LDA run on (11-20) Mg2CaAsSb surface (P3m1, trigonal), thickness t = 6.7 Å (remark: doubtful: it includes the strain energy of another functional's geometry) finished: surface energy = 0.87 J/m2
r2SCAN run on Rb2TiF5 (rubidium titanium fluoride) (Immm, orthorhombic), (010) facet, thickness t = 6.3 Å finished: largest spin moment on one atom = 0.761 μB
r2SCAN run on Ba2ScAsO6 (Fm-3m), F substituting for O, 1 in 24 finished: net spin moment of the cell = 1 μB, largest spin moment on one atom = 0.187 μB
DD-PBE0 run on YAgS2 (yttrium silver sulfide) (P-421m, tetragonal), neutral vacancy on the sulfur sublattice (V_S), cell size N_atoms = 32 finished: calculated widest gap near the Fermi level = 2.445 eV, calculated gap between filled and empty levels = 2.445 eV
r2SCAN run on L12 Ni3Pt, tantalum substituting for nickel (Ta_Ni), substituted fraction x = 1/24 finished: lattice constant a = 3.643 Å, mean distance from the doped site to its 12 nearest neighbours = 2.610 Å, change in volume per atom = 1.682 %
MACE-MPA-0 (machine-learned potential) run on VMo3Se4Te4 (P1, triclinic), neutral vacancy on the tellurium sublattice (v_Te) (site 3 of 4), 24-atom cell, μi = μi(pure element) (remark: doubtful: it includes the strain energy of another functional's geometry) finished: formation energy = 1.86 eV
HSEsol run on Ti-Ag compound Ti2Ag (I4/mmm, tetragonal), antimony substituting for titanium (Sb_Ti), substituted fraction x = 1/18 finished: density of states within about 0.4 eV of the Fermi level = 0.464 states/eV per atom
r2SCAN run on (010) Pt2GeBi surface (Pbcm, orthorhombic), thickness t = 3.6 Å (remark: doubtful: it includes the strain energy of another functional's geometry) finished: surface energy = 0.74 J/m2
PET-OMat-S (machine-learned potential) run on Pt4SnGe3Se4 (P1) finished: transverse speed of sound in a polycrystal = 2.378 km/s, elastic Debye temperature = 292.3 K
DD-PBE0 run on NaLaRuH6 (sodium lanthanum ruthenium hydride) (F-43m, cubic) finished: calculated widest gap near the Fermi level = 4.010 eV, calculated gap between filled and empty levels = 4.010 eV
MACE-MPA-0+D3(BJ) (machine-learned potential) run on Sc8Se6Te5S (Pm, monoclinic) finished: shear modulus (Hill average) = 23.05 GPa, Young's modulus (Hill average) = 54.80 GPa, highest zone-centre vibration of the computed cell = 301.9 cm⁻¹, energy of mixing from Sc4Se3Te3 and Sc4Se3S3 in the R-3m structure = 4.967 meV/atom, Poisson's ratio (Hill average) = 0.189
r2SCAN run on CaNi2O5 (calcium nickel oxide) (Pmmn, orthorhombic) finished: density of states within about 0.4 eV of the Fermi level = 0.233 states/eV per atom, spin polarisation near the Fermi level = 26.21 %, largest spin moment on one atom = 0.834 μB
HSE06 run on Nd-Cu-Ga compound NdCuGa3 (I4mm, tetragonal) finished: density of states within about 0.2 eV of the Fermi level = 0.228 states/eV per atom, spin polarisation near the Fermi level = -5.10 %, largest spin moment on one atom = 3.049 μB; vs measured: ordered moment 2.13 μB (single crystal, for Nd, 0.3 K, single-crystal neutron diffraction)
PBEsol run on Fe-Co compound Fe5Co4 (I4/mmm, tetragonal) finished: elastic constant C13 = 176.6 GPa, elastic constant C33 = 303.0 GPa, elastic constant C44 = 147.1 GPa, largest spin moment on one atom = 2.706 μB, Poisson's ratio (Hill average) = 0.291, longitudinal speed of sound in a polycrystal = 6.450 km/s
HSE06 run on (110) MoWGe2Si2 surface (P4/mmm, tetragonal), thickness t = 4.6 Å finished: density of states within about 0.2 eV of the Fermi level = 0.589 states/eV per atom
PBEsol run on CaCu2Si (P63/mmc), (10-10) surface, 3.5 Å film finished: work function = 3.37 eV
LDA run on Mn2RhAuSb2 (manganese rhodium gold antimonide) (P-4m2, tetragonal) (remark: doubtful: it includes the strain energy of another functional's geometry) finished: energy of mixing from MnRhSb and MnAuSb in the F-43m structure = -41.85 meV/atom
LDA+U run on güggenite (Cu2MgO3), (010) facet, thickness t = 4.7 Å finished: calculated band gap = 0.00 eV; vs measured: bulk Cu2MgO3 (Pmmn): band gap 1.0 eV
BEEF-vdW run on ZrTi3N2 (zirconium titanium nitride) (Amm2, orthorhombic) finished: density of states within about 0.4 eV of the Fermi level = 0.552 states/eV per atom
PBEsol run on IrNi2Pd3 (Amm2) finished: net magnetic moment = 0.44 μB/atom
HSE06 run on NiRe2O8 (nickel rhenium oxide) (P-3m1, trigonal), freestanding sheet, 2 monolayers finished: electron affinity = 4.54 eV
r2SCAN run on La3CSb (P63/mmc, hexagonal), bismuth substituting for antimony (Bi_Sb), substituted fraction x = 1/6 finished: density of states within about 0.4 eV of the Fermi level = 0.807 states/eV per atom
PET-MAD-S 1.6 (machine-learned potential) run on Zn3STe2 (Cc, monoclinic) finished: volume = 25.2 Å³/atom
PBEsol run on Ca2Pd6Ge3 (P-62m) finished: elastic constant C33 = 170.0 GPa, elastic constant C44 = 46.49 GPa, Poisson's ratio (Hill average) = 0.355, longitudinal speed of sound in a polycrystal = 4.411 km/s, transverse speed of sound in a polycrystal = 2.092 km/s, elastic Debye temperature = 268.0 K